Calculated properties

Hg3TaClF5 (space group Cm) | r2SCAN+rVV10, from the optical spectrum | Drude plasma energy ħω_p 4.29 eV
Zn17Y2 (space group R-3m, no. 166) | r2SCAN, from the optical spectrum | Drude plasma energy ħω_p 4.46 eV
SnPtMg (space group P4_2/mmc, no. 131) | r2SCAN, from the optical spectrum | Drude plasma energy ħω_p 5.47 eV
In3MgBa (space group I-4m2, no. 119) | r2SCAN, from the optical spectrum | Drude plasma energy ħω_p 3.91 eV
BaNi2Sb2 (space group I4/mmm) | r2SCAN, from the optical spectrum | Drude plasma energy ħω_p 4.07 eV
InCuMg (space group P6_3/mmc, no. 194), wavelength: 250, thickness: 10 | PBEsol, from the optical spectrum | Drude plasma energy ħω_p 7.36 eV
InMgY (space group P-62m, no. 189) | r2SCAN, from the optical spectrum | Drude plasma energy ħω_p 1.69 eV
Nb2HfTe2 (space group P4/mmm, no. 123), wavelength: 633, thickness: 10 | r2SCAN+rVV10, from the optical spectrum | Drude plasma energy ħω_p 3.29 eV
SnIn4 (space group I4/m, no. 87) | r2SCAN+rVV10, from the optical spectrum | Drude plasma energy ħω_p 9.83 eV
InHf2B2 (space group P-6m2, no. 187) | r2SCAN, from the optical spectrum | Drude plasma energy ħω_p 4.10 eV
Nb4BaO6 (space group P4/mmm, no. 123) | r2SCAN+rVV10, from the optical spectrum | Drude plasma energy ħω_p 3.33 eV
CdYSi (space group P-6m2, no. 187), wavelength: 633, thickness: 10 | r2SCAN, from the optical spectrum | Drude plasma energy ħω_p 4.16 eV
tetragonal Bi2Pd | r2SCAN+rVV10, from the optical spectrum | Drude plasma energy ħω_p 6.45 eV
NaLaRhH6 (space group Pmmm), wavelength: 633, thickness: 10 | r2SCAN+rVV10, from the optical spectrum | Drude plasma energy ħω_p 3.28 eV
SnSrNa (space group P6_3/mmc, no. 194) | r2SCAN+rVV10, from the optical spectrum | Drude plasma energy ħω_p 3.17 eV
Mg7SrP (space group I4mm, no. 107) | r2SCAN, from the optical spectrum | Drude plasma energy ħω_p 4.45 eV
Mg2CuAl3 (space group P63/mmc) | r2SCAN, from the optical spectrum | Drude plasma energy ħω_p 5.83 eV
CdBa2 (space group I4/mmm, no. 139), wavelength: 633, thickness: 10 | r2SCAN, from the optical spectrum | Drude plasma energy ħω_p 3.49 eV
SnGaSr (space group P3m1, no. 156) | r2SCAN, from the optical spectrum | Drude plasma energy ħω_p 3.64 eV
SnSc2P (space group R-3m, no. 166) | r2SCAN, from the optical spectrum | Drude plasma energy ħω_p 3.63 eV
ullmannite (nickel antimony sulfide) | r2SCAN, from the optical spectrum | Drude plasma energy ħω_p 2.47 eV
ZrNiIn (space group P-62m), wavelength: 633, thickness: 10 | r2SCAN+rVV10, from the optical spectrum | Drude plasma energy ħω_p 2.57 eV
Al2RhLi (space group Fm-3m, no. 225) | r2SCAN, from the optical spectrum | Drude plasma energy ħω_p 7.35 eV
half-Heusler CuMgSb | r2SCAN, from the optical spectrum | Drude plasma energy ħω_p 2.20 eV
In6AcBa (space group Fm-3m, no. 225), wavelength: 633, thickness: 10 | PBE, from the optical spectrum | Drude plasma energy ħω_p 5.07 eV
Sn2Li (space group P4/mmm, no. 123), wavelength: 800, thickness: 10 | PBEsol, from the optical spectrum | Drude plasma energy ħω_p 8.32 eV
cubic VSrO3 (space group Pm-3m, no. 221) | r2SCAN, from the optical spectrum | Drude plasma energy ħω_p 3.26 eV [measured: VSrO3 (Pm-3m): plasma energy 2.42 eV (film, Drude fit to infrared ellipsometry)]
GaSr2Si3 (space group P-6m2, no. 187) | r2SCAN, from the optical spectrum | Drude plasma energy ħω_p 4.67 eV
LiMgCd (space group I4mm) | r2SCAN, from the optical spectrum | Drude plasma energy ħω_p 7.09 eV
SnPd2Mg (space group P6_3/mmc, no. 194) | r2SCAN, from the optical spectrum | Drude plasma energy ħω_p 6.95 eV
Cu3S2 (space group Pn-3m) | r2SCAN, from the optical spectrum | Drude plasma energy ħω_p 3.89 eV
Bi2Li4Te (space group I4/mmm, no. 139) | r2SCAN, from the optical spectrum | Drude plasma energy ħω_p 5.03 eV